Simulation summary

Within HSE06+D3(BJ), HfSe3 in P21/m (-1.5% biaxial strain parallel to (001), zero out-of-plane strain) (remark: doubtful: the result may have an error that comes from the set-up or the analysis) is found to have a calculated band gap of 0.17 eV. In experiments on unstrained HfSe3 (ZrSe3 type, P21/m), the optical gap is 1.02 eV (diffuse reflectance spectroscopy).
Within DFT-PBEsol, Y2RhCdAl4 in Amm2 is found to have a volume of 19.1 Å³/atom.
Within DFT-r2SCAN, NiMoO3 in R-3 (-1% isotropic strain within the (0001) plane) (remark: without LO-TO splitting) is found to have a top optical phonon of 679 cm-1.
Within MACE-MPA-0 (machine-learned potential), AuPdCuSn in I-4m2 (remark: without LO-TO splitting) is found to have a top optical phonon of 154 cm-1.
Within r²SCAN+rVV10, Zr8Fe3Ge in P422 is found to have a volume of 19.2 Å³/atom.
HfZrRu2Bi2 in P-4m2 (fixed HfZrRu2Sb2 cell) was studied in DFT-PBEsol, where its density of states within about 0.2 eV of the Fermi level equals 1.222 states/eV per atom.
Within HSE12, Ba2F5 in Ibam is found to have a calculated band gap of 0.00 eV.
GaAlN2 in Pmc21 was studied in DFT-HSE06, where its calculated band gap equals 4.42 eV.
InGa2SbAs4 in Pmm2 (fixed InGa2AlAs4 cell) was studied in DFT-PBEsol, where its lowest optical phonon at the zone centre (negative if imaginary) equals -53.13 cm⁻¹.
Within revTPSS, Si2S3O in C2 (remark: doubtful: it includes the strain energy of another functional's geometry) is found to have an energy of mixing from SiS2 and SiO2 in the I-42d structure of 65.63 meV/atom.
Cs2MoOBr5 in I4mm was studied in DFT (LDA), where its largest spin moment on one atom equals 0.757 μB.
Within DFT-PBEsol, Al3As2Sb in P31m (remark: doubtful) is found to have a static permittivity of 12.4.
CuTaN2 in R-3m was studied in DFT-PBEsol, where its energy of formation equals -0.41 eV/atom.
Sr2NH in P-3m1 (fixed Ba2NH cell) was studied in vdW-DF2, where its lowest optical phonon at the zone centre (negative if imaginary) equals -265.8 cm⁻¹.
VP2 in C2/m was studied in DFT-r2SCAN, where its density equals 4.588 g/cm³, its mean distance to the nearest neighbour equals 2.367 Å, its lattice constant a equals 8.409 Å, its lattice constant b equals 3.113 Å, its lattice constant c equals 7.154 Å and its β of the conventional cell equals 119.2 °. As measured, it has a density of 4.557 g/cm³ (X-ray) and a = 8.463, b = 3.105, c = 7.169 Å (Rietveld refinement of powder XRD, on the paper's own axes).
ω-Ta was studied in revTPSS, where its volume equals 18.1 Å³/atom. Experimentally, Ta (P-421m) has a volume of 18.41 Å³/atom (diffraction).
Within DFT-PBEsol, Ti3Pt2Si in P4/mmm is found to have a bulk modulus of 194 GPa.
Within DFT-PBEsol, Na2LiInBr4Cl2 in P1 is found to have a bulk modulus of 13 GPa.
Within PET-OMAD-S+D3(BJ) (machine-learned potential), CaZn2PI3 in Pm is found to have an energy of formation of -0.92 eV/atom.
ordered AlAs0.8Sb0.2 in I-4 was studied in BLYP, where its hole mass (harmonic mean over directions) equals 0.243 m_e.
Within DFT-HSE06, LaAlSe2 in Pmn21 (remark: without LO-TO splitting) is found to have a top optical phonon of 348 cm-1.
Within DFT-HSE06, ZrZnAl2 in P4/mmm (fixed ZrAuAl2 cell) is found to have a calculated band gap of 0.00 eV.
Au2S in Pn-3m (2 GPa) was studied in DFT-HSE06, where its volume equals 24.2 Å³/atom. As measured, Au2S (Pn-3m) at ambient pressure has a volume of 21.09 Å³/atom (diffraction).
CsAlO2 in I41/amd was studied in DFT-r2SCAN, where its volume equals 16.8 Å³/atom. Experimentally, CsAlO2 (Fd-3m) has a volume of 16.60 Å³/atom (diffraction).
Within DFT-HSE06, GaVO4 in Cmcm is found to have a calculated smallest direct gap of 4.845 eV.
ordered Sr0.75Ca0.25Te in Cmmm was studied in DFT-r2SCAN, where its energy of formation equals -2.01 eV/atom.
VWC in P31m (fixed TiWC cell) was studied in DFT-PBEsol, where its resistivity from phonons at 300 K (in the basal plane) equals 46.32 μΩ cm, its resistivity from phonons at 300 K (along c) equals 33.82 μΩ cm, its electron-phonon coupling constant λ equals 0.477 and its electrons' mean free path at 300 K equals 3.260 nm.
Within DFT-PBEsol, Mg4ZnSSeTe3 in Cm is found to have an energy of formation of -0.87 eV/atom.
Ba2NiGe in R3m (fixed Ba2PdGe cell) was studied in r²SCAN+rVV10, where its density of states within about 0.2 eV of the Fermi level equals 0.903 states/eV per atom and its mean Fermi velocity equals 2.400 10⁵ m/s.
AuPd in P3m1 was studied in DFT-r2SCAN, where its density of states within about 0.2 eV of the Fermi level equals 0.955 states/eV per atom, its mean Fermi velocity equals 3.485 10⁵ m/s, its Drude plasma energy (mean over directions) equals 5.308 eV, its Drude plasma energy (in the basal plane) equals 5.574 eV, its Drude plasma energy (along c) equals 4.731 eV and its resistivity times mean free path, ρλ (mean over directions) equals 9.768 10⁻¹⁶ Ω m².
Within DFT-r2SCAN, In2AlNAs2 in P3m1 is found to have a volume of 22.0 Å³/atom.
hafnon (HfSiO4) (+4.5% shear deformation between [110] and [001]) was studied in PET-MAD-S 1.6 (machine-learned potential), where its energy relative to the unstrained cell equals 7.845 meV/atom and its shear stress equals 5.184 GPa.